rev-vdW-DF2 run on CdZnPBr (R3m) finished: E_form = -0.38 eV per atom
DFT-PBE run on GaScLuN3 (I4mm, #107) (remark: doubtful: the gap is so narrow that the bands may be inverted) finished: electron effective mass m* = 0.20 m_0
PET-OMat-S (machine-learned potential) run on CoNiAl3 (R3m) (remark: without LO-TO splitting) finished: highest optical phonon frequency at Γ = 366 cm^-1
DFT-PBE run on molybdenum (Mo), +2.4% equibiaxial strain in (001), other strain components zero finished: computed band gap = 0.00 eV; vs measured: unstrained Mo (Im-3m): band gap = 0 eV (a metal, no gap)
DFT (LDA) run on rhombohedral antimony, shear strain of +6.75% between the [0001] and [1-100] directions finished: frequency of the lowest Γ-point optical mode (negative values denote imaginary frequencies) = 65.01 cm^-1
PET-OMat-S (machine-learned potential) run on Y2La4O9 (C2/m, #12), -2.25% equibiaxial strain in (001), other strain components zero finished: elastic strain energy = 15.03 meV per atom, mean in-plane stress (negative in compression) = -7.202 GPa
PET-OMat-S (machine-learned potential) run on GaAlAsP (Cm), -1.5% uniaxial strain along [100] finished: V/N = 22.0 A^3/atom
RPBE run on L12 AuPd3 finished: near-Fermi-level density of states (DOS, window half-width ≈ 0.2 eV) = 1.285 states/eV per atom
PBE+U run on LaNd3Cr4O12 (Pm) finished: lattice parameter a = 5.495 Å, b-axis length = 7.825 Å, unit-cell edge length c = 5.616 Å, ∠(a, c) of the conventional cell = 90.00 deg
AM05 run on Ni3Cu3InSn (Pmm2) finished: net spin moment = 0.00 μB per atom
LAK run on anti-Ruddlesden-Popper Ca4Sb2O (I4/mmm, #139) (remark: doubtful: it includes the strain energy of another functional's geometry) finished: E_form = -1.71 eV per atom
r2SCAN+rVV10 run on Sn4Ni3Au (Pmma, #51) finished: computed band gap = 0.00 eV
DFT-PBEsol run on VTaS5 (Cmmm, #65) finished: near-Fermi-level density of states (DOS, window half-width ≈ 0.4 eV) = 0.579 states/eV per atom
DFT-PBEsol run on ScBAl2N4 (P-42m) finished: computed minimum direct band gap = 2.572 eV
PET-OMat-S (machine-learned potential) run on scandium mononitride (ScN) (P63/mmc, #194), -1.5% isotropic strain within the (0001) plane finished: V/N = 13.3 A^3/atom; vs measured: unstrained ScN (Fm-3m): volume = 10.94 Å³/atom (diffraction)
DFT-r2SCAN run on CsI (Fm-3m), -1.5% biaxial strain in the (001) plane finished: V/N = 57.5 A^3/atom; vs measured: unstrained CsI (Pm-3m): volume = 47.62 Å³/atom (diffraction)
DFT-PBEsol run on indium(III) phosphide (InP), +2% isotropic strain within the (001) plane (remark: without LO-TO splitting) finished: highest optical phonon frequency at Γ = 293 cm^-1; vs measured: unstrained InP (zinc blende, F-43m): highest zone-centre phonon = 305 cm⁻¹ (single crystal, 300 K, Raman scattering)
DFT-PBEsol run on α-LiAlO2 (R-3m) finished: computed band gap = 6.37 eV
DFT-HSE06 run on BaSb2Te4, sheet, on the lattice of PbSb2Te4 finished: VBM depth below vacuum = 5.48 eV
PET-MAD-S 1.6 (machine-learned potential) run on BaSrF2Cl2 (R-3m) finished: modulus of rigidity (Hill average) = 8.50 GPa, polycrystalline Young's modulus (Hill) = 23.33 GPa, C11 = 48.24 GPa, C12 = 31.57 GPa, C13 = 25.60 GPa, C33 = 28.87 GPa
SCAN run on B2 FeCo (Pm-3m, #221) finished: net spin moment = 2.39 μB per atom; vs measured: saturation moment per atom = 2.35 μB (CsCl type (B2), atomically ordered)
BLYP run on NaCl-type silver monofluoride (remark: doubtful) finished: near-Fermi-level density of states (DOS, window half-width ≈ 0.2 eV) = 0.086 states/eV per atom
DFT-HSE06 run on Ga2BAs3 (P3m1, #156), +2% equibiaxial strain in (0001), other strain components zero finished: computed band gap = 0.42 eV
PET-OMat-S (machine-learned potential) run on Ta3HfSi4 (Pmm2, #25) finished: K0 = 158 GPa
HSE06@PBE run on NbTaK2O6 (Pm, #6) finished: computed band gap = 3.77 eV; vs measured: KTa0.5Nb0.5O3 (alloy): band gap = 3.6 eV
SevenNet-l3i5 (machine-learned potential) run on Al2GaInO6 (R3, #146), -0.8% [0001] uniaxial strain finished: elastic strain energy = 0.552 meV per atom, uniaxial stress (+ tensile, − compressive) = -2.183 GPa
DFT-PBE run on Ga3TeS2, 2D sheet, uniaxially strained in-plane by +1.5%, normal to a shortest lattice vector finished: VBM depth below vacuum = 5.64 eV
DFT-r2SCAN run on ZnMgSi2As4 (I-4, #82), [110] axis strained by -3.6%, remaining dimensions unchanged finished: average nearest-neighbor distance = 2.371 Å, minimum first-shell coordination distance d_min of Si = 2.332 Å, distance from Si to its farthest first-shell neighbor = 2.355 Å
DFT-PBEsol run on chalcopyrite cadmium germanium arsenide (I-42d, #122) (remark: without LO-TO splitting) finished: highest optical phonon frequency at Γ = 258 cm^-1; vs measured: highest zone-centre phonon = 274 cm⁻¹ (at room temperature, by Raman scattering, on a slice of an ingot)
DFT-PBE run on Pb3HgVP4 (P-43m), at 4 GPa (remark: doubtful) finished: near-Fermi-level density of states (DOS, window half-width ≈ 0.2 eV) = 0.472 states/eV per atom
PET-MAD-S 1.6 (machine-learned potential) run on silicon (Si) (Pm-3m, #221) finished: V/N = 15.7 A^3/atom; vs measured: Si (Fd-3m): volume = 20.02 Å³/atom (diffraction)
DFT-PBE run on rhombohedral barium titanium oxide (R3m, #160), -0.8% isotropic strain within the (10-10) plane (remark: doubtful) finished: directional harmonic mean hole mass ⟨1/mh*⟩⁻¹ = 1.276 m_0